First-principles data

1. In3AlN2As2 (Pm): PBEsol cell volume per atom 22.1 A^3/atom
2. SiGe8C (Cm): PET-MAD-S 1.6 (machine-learned potential) cell volume per atom 20.4 A^3/atom
3. Al2GeSe (Pmmm): TM cell volume per atom 18.2 A^3/atom
4. Ge3SeTe2 (P3m1): PBEsol cell volume per atom 24.5 A^3/atom
5. Ti3Fe2Cu (P4/mmm): LDA cell volume per atom 12.5 A^3/atom
6. cubic CaF2: PBEsol cell volume per atom 13.3 A^3/atom; vs measured: volume = 13.50 Å³/atom (100 K, diffraction)
7. Li5AgV2S6Se2 (Cm): LDA cell volume per atom 24.4 A^3/atom
8. CsKAu2 (P4/mmm): PBEsol cell volume per atom 33.0 A^3/atom
9. Sc4AsSe4 (I4/m): PET-OMAD-S (machine-learned potential) cell volume per atom 21.6 A^3/atom
10. Sr5SSe4 (I4/mmm): r²SCAN+SOC cell volume per atom 30.2 A^3/atom
11. cubic SrTiO3 (Pm-3m): r2SCAN cell volume per atom 12.0 A^3/atom; vs measured: volume = 11.85 Å³/atom (diffraction)
12. SrPdRuGe2 (I-4m2): PBEsol cell volume per atom 18.8 A^3/atom